DFT results

According to DFT (PBEsol), B1 ZnS has an atomic volume of 16.2 Å^3/atom. As measured, ZnS (16-layer polytype, P63mc) has a volume of 19.78 Å³/atom (diffraction).
According to GLLB-SC, GeTe [P63/mmc] (on the lattice of SnTe) has a conduction-band effective mass of 0.15 m₀.
According to r²SCAN+rVV10, InGa<sub>3</sub>Se<sub>4</sub> [P3m1] ((0001) plane strained biaxially by +1%) has a conduction-band effective mass of 0.12 m₀.
According to r²SCAN+D3(BJ), a freestanding sheet of ZrSnTe<sub>4</sub> (-0.8% in-plane biaxial strain) has a workfunction of 5.39 eV.